DFT results

[HSE] rutile MoO2 (P42/mnm, No. 136), (110) facet, film 9.8 angstroms in thickness: vacuum work function = 4.40 eV; vs experiment: MoO2 (monoclinic distorted rutile, P21/c): work function 5.15 eV (VLEED)
[r²SCAN] MgAl2O4 (I41/amd, No. 141), selenium on the magnesium site (Se_Mg), 1 out of 4: theoretical maximum gap around the Fermi energy = 2.393 eV, theoretical occupied-unoccupied gap = 2.393 eV
[MGGAC] MgAu2Ga (P63/mmc, No. 194), (10-10) facet, film 3.8 angstroms in thickness (remark: doubtful): vacuum work function = 4.23 eV
[MACE-MPA-0 (machine-learned potential)] NbWMoS6 (P3m1, No. 156), neutral sulfur self-interstitial (S_i), 36-atom supercell, referenced to the pure elements (remark: doubtful: it includes the strain energy of another functional's geometry): defect formation enthalpy ΔHf = 2.88 eV
[vdW-DF2] Pd5AuCu2 (I4/mmm, No. 139), neutral nitrogen interstitial defect (N_i), 32-atom supercell: DOS within ~0.4 eV of EF = 0.803 states/eV per atom
[r²SCAN] Ti3Co5Al2 (P4/mmm, No. 123): total magnetic moment per atom = 0.32 Bohr magnetons per atom
[optPBE-vdW] Nb8V (C2/m, No. 12): DOS within ~0.4 eV of EF = 1.442 states/eV per atom
[HSE12s] Mn2Fe2PtNi (Amm2, No. 38): total magnetic moment per atom = 2.54 Bohr magnetons per atom
[GGA-PBEsol] Cu3PSSe3 (Cm, No. 8), bismuth on the selenium site (Bi_Se) (site 1 of 2), 1 out of 12: theoretical occupied-unoccupied gap = 0.000 eV
[HSE] BaMgAg2V2O8 (P-3, No. 147), zirconium on the vanadium site (Zr_V), 16.7% Zr-doped: theoretical maximum gap around the Fermi energy = 2.771 eV, theoretical occupied-unoccupied gap = 1.174 eV, cell spin magnetic moment = 1 μ_B, largest atomic spin magnetic moment = 0.427 μ_B
[r²SCAN] LuAlO3 (Imma, No. 74), cadmium on the aluminum site (Cd_Al), 1 out of 8: lattice constant a = 5.207 angstrom, cell length b = 7.641 angstrom, lattice parameter c = 5.216 angstrom, ⟨dNN⟩ (dopant site, 6-fold coordination) = 2.138 angstrom, per-atom volume change ΔV/V0 = 4.612 %
[HSE] WAl12 (Im-3, No. 204), cadmium on the aluminum site (Cd_Al), 1 out of 24: ΔE_sub = 0.90 eV
[PET-OMat-S (machine-learned potential)] Pd3Au3Ga2 (P-62m, No. 189), nickel on the palladium site (Ni_Pd), 1 out of 9: ΔE_sub = 0.67 eV
[MACE-MPA-0 (machine-learned potential)] ScHfRhCo (F-43m, No. 216): vL (polycrystal) = 4.678 km s⁻¹, shear sound speed (polycrystalline) = 2.264 km s⁻¹, Debye temperature from elastic constants = 298.4 K
[GGA-PBEsol] PuIn (P4/mmm, No. 123), (101) facet, film 10.5 angstroms in thickness: vacuum work function = 3.62 eV
[rev-vdW-DF2] ZrSnSSe3 (Pm, No. 6), nanosheet, 2L: CBM effective mass = 0.56 m_e
[DFT-LDA] Mg2Hg4Se3Te3 (P1), Al substituting for Hg (site 3 of 4), 1 in 12 (remark: doubtful: it includes the strain energy of another functional's geometry): ΔE_sub = -0.67 eV
[EAM (force field)] Pt6AgAu3Cu4 (P1, No. 1): bulk elastic modulus = 209 GPa
[vdW-DF-cx] Ti3Se3S2Te (Cm): DOS within ~0.4 eV of EF = 0.384 states/eV per atom
[PET-OMat-S (machine-learned potential)] Sc3Mn2IrSnGe2 (Amm2, No. 38): isotropic shear modulus μ (Hill approximation) = 48.36 GPa, Young's modulus E in the Hill approximation = 123.3 GPa, highest phonon frequency at q = 0 for the cell used in the calculation = 256.0 cm⁻¹, mixing energy relative to Sc3Mn2IrGe3 and Sc3Mn2IrSn3 in the Amm2 structure = 25.95 meV/atom, isotropic Poisson ratio (VRH) = 0.275, vL (polycrystal) = 4.626 km s⁻¹
[r²SCAN] BeZn3S4 (P-43m, No. 215): volume = 18.2 A^3/atom
[GGA-PBEsol] La3Rh2AgIn3 (P-62m, No. 189): volume = 23.1 A^3/atom
[HSE] TaNbSn (I4mm), (100) surface, 7.0 Å film: vacuum work function = 3.95 eV
[SCAN+rVV10] ZrTi2Te6 (P-31m, No. 162), nanosheet, 1-layer slab: DOS within ~0.2 eV of EF = 0.428 states/eV per atom
[TPSSh] InGa3Al2P6 (C222, No. 21), boron on the aluminum site (B_Al), 1 out of 4: theoretical maximum gap around the Fermi energy = 1.907 eV, theoretical occupied-unoccupied gap = 1.907 eV
[HISS] RbY2TlS4 (P-6m2), (11-20) surface, 4.0 Å film (remark: doubtful: it includes the strain energy of another functional's geometry): surface energy per unit area = 0.50 J m⁻²
[HSE] TiSi4TaC6 (P3m1, No. 156): DOS within ~0.4 eV of EF = 0.141 states/eV per atom
[WC] TaNb3W3Mo (R3m): DOS within ~0.4 eV of EF = 0.718 states/eV per atom
[HSE12] BiSeI (P21/m, No. 11), nanosheet, 3L: theoretical minimum direct band gap = 2.539 eV; vs experiment: BiSeI (Pnma): smallest direct gap 1.39 eV (film, room-temperature photoluminescence peak)
[HSE] SrMgSn (Pnma, No. 62), (010) facet, film 9.7 angstroms in thickness (remark: doubtful: it includes the strain energy of another functional's geometry): surface energy per unit area = 0.78 J m⁻²
[r²SCAN] Sc3PdPt2Sn3 (P-62m, No. 189) (remark: doubtful: the cell and its end members may not have kept one structure): mixing energy relative to ScPtSn and ScPdSn in the P-62m structure = -5.926 meV/atom
[optB88-vdW] IrB3 (P63/mmc, No. 194), neutral boron vacancy defect (Vac_B) (4-fold site), 32-atom supercell: DOS within ~0.4 eV of EF = 0.442 states/eV per atom